First-principles data

Compound & Symmetry & Case & expt. & Theory & Remark & Result \\
\hline
ordered Ge0.2Si0.8C & I-4 & indium substitutional on germanium, 1 of 4 replaced & - & PBEsol & - & ΔE_sub 2.68 eV \\
Ti3HfCN3 & R3m & neutral hafnium vacancy, biaxial ε_∥ = +4.5% on (0001), 32 atoms/cell & - & r²SCAN & - & N(E) within ~0.4 eV of E_F 0.321 states/eV per atom \\
(010) Sn3SeTe2 surface & C2/m & film 13.1 angstroms in thickness & - & TPSS & doubtful: it includes the strain energy of another functional's geometry & surface formation energy 0.24 J m⁻² \\
TaMoS3Se & P3m1 & - & - & r²SCAN & - & N(E) within ~0.4 eV of E_F 0.340 states/eV per atom \\
(010) ordered K0.8Na0.2Cl surface & Immm & film 9.2 angstroms in thickness & - & PBEsol & - & average nearest-neighbor distance 3.005 Å; height difference between the highest and lowest nuclei in the film 6.255 Å; min. internuclear distance 2.822 Å \\
clausthalite (PbSe) & - & (001) facet, film 12.2 angstroms in thickness & bulk PbSe (cubic, Fm-3m): band gap = 0.28 eV (298 K) & HSE03 & - & calculated band-gap energy 1.20 eV \\
WCr2P3 & P-6m2 & Fe substituting for Cr, 1 in 8 & - & PBEsol & doubtful & total spin moment m_s of the cell 2.06 μB \\
ordered W0.75Mo0.25Se2 & Pmm2 & neutral molybdenum-on-selenium antisite defect (site 1 of 4), 24 atoms per supercell, pure elements as reference & - & SevenNet-0 (machine-learned potential) & doubtful: it includes the strain energy of another functional's geometry & defect formation energy 3.79 eV \\
BaSrRuO4 & I4mm & - & - & PBEsol & - & mean atomic volume 14.1 Å³/atom \\
cesium potassium sulfide CsKS & F-43m & (110) facet, film 10.9 angstroms in thickness & - & PBE+D3(BJ) & - & electron affinity χ 1.39 eV \\
beta-GaSe & P63/mmc & sheet, 3 layers & GaSe (P-6m2): ionisation energy = 5.4 eV (ultraviolet photoemission in ultrahigh vacuum) & r²SCAN+D3(BJ) & - & IP 5.59 eV \\
Ta2NbCN2 & Amm2 & - & - & PW91 & doubtful: it includes the strain energy of another functional's geometry & heat of formation -0.94 eV per atom \\
Al2Ga2AsPSb2 & Pm & neutral aluminum vacancy (next to 1 As and 3 Sb), cell size N_atoms = 32 & - & PBE & doubtful & total spin moment m_s of the cell 0.246 μB; maximum site-projected spin moment 0.024 μB \\
BC2N & P2221 & (110) surface, 7.7 Å film & - & PBEsol & - & IP 5.33 eV \\
CuSn3O4 & P4mm & Al substituting for Sn (site 1 of 3), 1 in 12 & - & vdW-DF & - & N(E) within ~0.4 eV of E_F 0.116 states/eV per atom \\
tantalum arsenide TaAs & I41md & (100) facet, film 6.9 angstroms in thickness & - & PBE & - & WF 4.78 eV \\
hafnium niobium oxide HfNbO4 & P-4m2 & - & - & RPBE & doubtful & N(E) within ~0.4 eV of E_F 0.524 states/eV per atom \\
orthorhombic SrCuO2 & - & - & a = 3.577, b = 16.342, c = 3.918 Å (orthorhombic zigzag-chain, single crystal, Cmcm setting, on the paper's own axes) & PBEsol & - & unit cell dimension a 3.576 Å; b lattice parameter 16.03 Å; c 3.913 Å \\
ordered CdS0.5Se0.5 & Pmn21 & - & - & HSE06@PBE & - & calculated minimum direct energy gap 1.754 eV \\
CdZn3O4 & Amm2 & - & - & r²SCAN+D3(BJ) & - & directionally averaged hole effective mass (harmonic mean) 0.414 mₑ \\
Cd4Ca4AsP3Cl4 & P-6m2 & - & - & PBE+D4 & - & mean atomic volume 27.4 Å³/atom \\
ordered TiSi0.5Ge0.5 & C2/m & neutral germanium vacancy, 36-atom supercell, +2.4% in-plane biaxial strain, (001)-oriented in the ordered crystal's frame, pure-element reservoirs & - & PBE & - & defect formation energy 1.37 eV \\
δ-Pd2Al3 & - & neutral oxygen at an interstitial site, cell size N_atoms = 30 & - & PBE & - & N(E) within ~0.4 eV of E_F 0.234 states/eV per atom \\
strontium magnesium nitride SrMg2N2 & P-3m1 & (11-20) facet, film 7.3 angstroms in thickness & - & PBEsol & - & IP 2.87 eV \\
(11-20) 2H-GaSb surface & - & film 8.6 angstroms in thickness & GaSb (P63mc): band gap = 0.84 eV (nanostructure, monochromated valence EELS onset) & revPBE & - & calculated minimum direct energy gap 1.369 eV \\
InGa2Al3N6 & Cm & neutral N vacancy (site 2 of 6), 36-atom cell & - & PBEsol & doubtful & total spin moment m_s of the cell 0.481 μB; maximum site-projected spin moment 0.021 μB \\
HfZr2TiO8 & P2 & N substituting for O (site 2 of 4), 1 in 32 & - & r²SCAN & - & ΔE_sub 5.55 eV \\
WMoN2 & P3m1 & Ti substituting for Mo (site 2 of 2), 1 in 8 & - & PBEsol & - & unit cell dimension a 2.835 Å; c 11.38 Å; avg. dopant–NN distance (6 neighbors) 2.183 Å; volume change per atom -0.291 % \\
magnesium tantalum oxide MgTa2O6 & Pmn21 & neutral magnesium vacancy, 36 atoms per supercell, pure elements as reference & - & PBEsol & - & defect formation energy 8.11 eV \\
rock salt InN & - & neutral indium vacancy, cell size N_atoms = 32 & - & PBE+D3(BJ) & doubtful & N(E) within ~0.4 eV of E_F 0.388 states/eV per atom \\
cubic PdSe2 & - & - & - & PBE & doubtful: it includes the strain energy of another functional's geometry & heat of formation -0.24 eV per atom \\
GeSi2N4 & Pm & neutral nitrogen vacancy (site 4 of 8), cell size N_atoms = 28 & - & LDA & doubtful & total spin moment m_s of the cell 0.469 μB; maximum site-projected spin moment 0.069 μB \\